DFT results

Task: estimate the DFT-r2SCAN result for Co$_3$Pt intermetallic [Pmmn, orthorhombic].
Answer: net magnetic moment 1.49 μB/atom

Task: estimate the DFT (LDA) result for Co$_2$AgSn intermetallic [P4/mmm, tetragonal].
Answer: net magnetic moment 0.27 μB/atom

Task: estimate the v2-sregTM result for TiFe$_4$Zn intermetallic [F$\bar{4}$3m, cubic] (remark: doubtful).
Answer: net magnetic moment 0.97 μB/atom

Q: What does MGGAC give for HfVSe$_4$ (hafnium vanadium selenide) [P$\bar{3}$m1, trigonal] ((1+1) SL)?
A: The net magnetic moment is 0.18 μB/atom.

Q: What does WC give for Pt4CoNi [P4/mmm] (1 + 1 superlattice)?
A: The net magnetic moment is 0.67 μB/atom.

Task: estimate the DFT-PBEsol result for PtPdNiAl intermetallic [Pmmm, orthorhombic].
Answer: net magnetic moment 0.11 μB/atom

Task: estimate the HISS result for wolframite-type MnWO4 (remark: not the ground state).
Answer: net magnetic moment 0.83 μB/atom

Q: What does v2-sregTM give for HfTiCo2Pd2In2 [P4mm] (1 + 1 superlattice)?
A: The net magnetic moment is 0.21 μB/atom.

Q: What does DFT-PBEsol give for Mo$_3$MnIn$_2$C$_2$ (molybdenum manganese indium carbide) [P3m1, trigonal]?
A: The net magnetic moment is 0.21 μB/atom.

Task: estimate the AM05 result for CoCu$_3$ intermetallic [I4/mmm, tetragonal].
Answer: net magnetic moment 0.36 μB/atom

Task: estimate the PBEsol+SOC result for KRbGd$_2$Se$_2$S$_2$ [P2/m, monoclinic] ((1+1) SL).
Answer: net magnetic moment 1.74 μB/atom

Task: estimate the DFT-PBEsol result for Fe$_2$GaGe (iron gallium germanide) [Fm$\bar{3}$m, cubic].
Answer: net magnetic moment 0.08 μB/atom

Q: What does DFT-PBEsol give for CrHfN$_2$ (chromium hafnium nitride) [I4$_1$/amd, tetragonal]?
A: The net magnetic moment is 0.64 μB/atom.

Q: What does DFT-PBEsol give for CrTi$_2$HfC$_2$N$_2$ [Cm, monoclinic] ((2+2) SL)?
A: The net magnetic moment is 0.24 μB/atom.

Task: estimate the MS1 result for FePtAuCu intermetallic [I$\bar{4}$m2, tetragonal].
Answer: net magnetic moment 0.94 μB/atom

Task: estimate the DFT-r2SCAN result for V$_2$Ni$_3$Pd$_3$ intermetallic [Pmmm, orthorhombic] ((1+1) SL).
Answer: net magnetic moment 0.13 μB/atom

Q: What does DFT-HSE06 give for CoAgCu$_4$ intermetallic [Amm2, orthorhombic] ((1+1) SL)?
A: The net magnetic moment is 0.32 μB/atom.

Task: estimate the DFT-HSE06 result for SrCaVO$_3$ (strontium calcium vanadium oxide) [P2/c, monoclinic] ((2+2) SL) (remark: not the ground state).
Answer: net magnetic moment 0.50 μB/atom

Task: estimate the LDA (VWN) result for ZrTiMn2Co2 [Imm2] (1 + 1 superlattice).
Answer: net magnetic moment 0.19 μB/atom

Q: What does DFT-r2SCAN give for Pt2NiGa [I4/mmm]?
A: The net magnetic moment is 0.23 μB/atom.

Q: What does DFT-PBEsol give for NaSmTe2 [R-3m]?
A: The net magnetic moment is 1.26 μB/atom.

Task: estimate the WC result for CoPt$_3$ intermetallic [Pm$\bar{3}$m, cubic].
Answer: net magnetic moment 0.71 μB/atom
Experimentally, it has a saturation moment per atom of 0.7 μB.

Task: estimate the DFT-r2SCAN result for Zn$_2$VSe$_2$S$_2$ [P$\bar{4}$, tetragonal] ((2+2) SL).
Answer: net magnetic moment 0.14 μB/atom

Task: estimate the SCAN+rVV10 result for SrFeO2 [Cmcm].
Answer: net magnetic moment 1.00 μB/atom